{"compound": "TiSnPb₂O₆", "space_group": "P4/mmm, No. 123", "system": "at 3 GPa", "method": "PET-MAD-S 1.6+D3(BJ) (machine-learned potential)", "volume [Å³ per atom]": 12.6}
{"compound": "W2S3Se", "space_group": "P-6m2", "system": "P-6m2 order with 15% unlike pairs", "method": "GFN1-xTB (tight binding)", "volume [Å³ per atom]": 17.4}
{"compound": "Fe₃Se₄", "space_group": "C2/m, No. 12", "system": "spins ferromagnetic", "method": "DFT (PBEsol)", "a [Å]": 11.79, "length of lattice vector b [Å]": 3.431, "c lattice constant [Å]": 5.920, "crystallographic density D_x [g/cc]": 7.525, "mean distance to the closest neighbouring atom [Å]": 2.345, "conventional-cell β [degrees]": 117.0, "measured": "Fe3Se4 (C2/m): b = 3.532 Å (powder, diffraction, on the paper's own axes); Fe3Se4 (monoclinic, pseudo NiAs type, C2/m): density = 6.52 g/cm³ (powder, 293 K, X-ray density from cell, neutron diffraction)"}
{"compound": "InP", "space_group": "P6̄m2, No. 187", "method": "DFT (PBE)", "crystallographic density D_x [g/cc]": 5.469, "mean distance to the closest neighbouring atom [Å]": 2.812, "a [Å]": 3.865, "c lattice constant [Å]": 3.422, "minimum pair distance r_min around In sites [Å]": 2.812, "measured": "InP (F-43m): density = 4.79 g/cm³ (theoretical density)"}